Simulation summary

Mg7Si4O14(OH)2 in C2, #5 by optB88-vdW → theoretical Eg (direct) 4.53 eV
1T-ZrS2 in P-3m1, on the r2SCAN+rVV10 structure by LC-ωPBE → theoretical Eg (direct) 7.17 eV
P2Se5 in P2_1/c, #14 by HSE06+D3 → theoretical Eg (direct) 1.86 eV
calcite-type GaBO3 in R-3c by B3LYP → theoretical Eg (direct) 6.19 eV
ferroelectric NaNO2 by rVV10 → theoretical Eg (direct) 2.55 eV; vs experimental value: optical gap = 3.14 eV (single crystal, 298 K, approximate, optical absorption edge)
K2Mg(CO3)2 in R-3m, #166 by revPBE → theoretical Eg (direct) 4.18 eV
PbBiO2Cl in Cmcm, on the r2SCAN structure by G₀W₀@r²SCAN → theoretical Eg (direct) 3.52 eV; vs experimental value: optical gap = 2.45 eV (at an unstated temperature, by diffuse reflectance, on a powder)
Pb5S2I6 in C2/m by HSE06 hybrid DFT → theoretical Eg (direct) 2.56 eV; vs experimental value: optical gap = 2.0 eV (approximate value, reflection spectra)